Computed values

With GAM, we obtain for MgGeS2 (space group #123) a bulk modulus of 58 GPa.

Calculations on Fe3Si2 (space group #166) (-2.25% biaxial strain in the (0001) plane) with HSE06 hybrid DFT yield a theoretical band gap of 0.00 eV.

With GGA-PBEsol, we obtain for TiSnPb2O6 (space group #225) (+0.75% biaxial strain in the (001) plane) a hole mass (harmonic mean over directions) of 0.503 m_e, an energy relative to the unstrained cell of 1.233 meV/atom and a mean in-plane stress, positive in tension of 2.323 GPa.

With HSE06 hybrid DFT, we obtain for NiNbSi3 (space group #65) (+1.6% uniaxial strain along [001]) a density of states within about 0.2 eV of the Fermi level of 0.397 states/eV per atom, an energy relative to the unstrained cell of 2.480 meV/atom and a uniaxial stress, positive in tension of 3.575 GPa.

With r2SCAN meta-GGA, we obtain for Pd3Cr (space group #139) (-2.4% biaxial strain in the (001) plane) (remark: doubtful) a volume of 14.6 Å³/atom.

With PET-OMat-S (machine-learned potential), we obtain for GaSbO4 (space group C2/m) a volume of 12.9 Å³/atom.

Calculations on AuZnNi8Lu2 (space group #115) (on the lattice of Sc2Ni8ZnAu) with r2SCAN meta-GGA yield a density of states within about 0.4 eV of the Fermi level of 0.791 states/eV per atom.

With HSE06+D3, we obtain for C6H12N2PdS4 (space group #2) (at 6 GPa) a volume of 8.9 Å³/atom.

With EAM (force field), we obtain for Pt4CoFe3 (space group #123) a lowest optical phonon at the zone centre (negative if imaginary) of 50.30 cm⁻¹.

Calculations on 1T-Gd2CCl2 with TASK yield a net magnetic moment of 2.80 μB/atom.

Calculations on rhombohedral MoS2 (+1.5% shear strain between [1-100] and [0001]) with v2-sregTM yield a hole mass (harmonic mean over directions) of 0.792 m_e. In the lab, unstrained MoS2 (2H, P63/mmc) shows a hole mass of 0.8 m_e (in the basal plane, 20 K, ARPES).

Calculations on V2SSe3 (space group #31) (-1.5% biaxial strain in the (001) plane) with HSE06 hybrid DFT yield a net magnetic moment of 0.38 μB/atom.

Calculations on Ge4SiC5 (space group #8) (+1.5% uniaxial strain along [010]) with r2SCAN meta-GGA yield a volume of 11.9 Å³/atom.

Calculations on Na3NO3Se (space group #161) (on the lattice of Ag3NO3Se) with HSE06 hybrid DFT yield a theoretical smallest direct gap of 3.982 eV.

With LAK, we obtain for RhPt4 (space group #87) (remark: doubtful: it includes the strain energy of another functional's geometry) a formation energy of 0.00 eV/atom.

Calculations on HgAl4As4S (space group R3m) (on the lattice of HgGa4As4S) with GGA-PBEsol yield a mean electron effective mass of 0.12 m_e.

With SevenNet-0 (machine-learned potential), we obtain for FeAg3F7 (space group Cmmm) (+5.4% shear strain between [100] and [001]) an energy relative to the unstrained cell of 1.426 meV/atom and a shear stress of 0.556 GPa.

Calculations on PdFeSe4 (space group #148) with HISS (remark: doubtful: it includes the strain energy of another functional's geometry) yield an energy relative to the P21/c order of -22.46 meV/atom.

With LAK, we obtain for SnCa2O4 (space group #55) (+3% biaxial strain in the (010) plane) a theoretical smallest direct gap of 3.287 eV. Measurements on unstrained SnCa2O4 (Pbam) find a band gap of 5.05 eV.

With r2SCAN meta-GGA, we obtain for Sc2GeSe4 (space group #227) a formation energy of -1.40 eV/atom.

With r²SCAN+rVV10, we obtain for C6H12N2O4 (space group P-1) an onset of strong absorption (10 per μm) of 4.035 eV, a reflectance at 589 nm of 7.102 %, a refractive index at 589 nm of 1.727, an extinction coefficient at 589 nm of 0.000, a refractive index at 193 nm of 1.772 and an extinction coefficient at 193 nm of 0.029.

Calculations on GeH2 (space group #62) with HLE17 yield a theoretical band gap of 0.00 eV.

With DFT-LDA, we obtain for Heusler AlFe2V (remark: without LO-TO splitting) a highest zone-center phonon frequency of 395 cm-1.

With GGA-PBEsol, we obtain for a sheet of Ta2MoS6 a work function of 5.99 eV.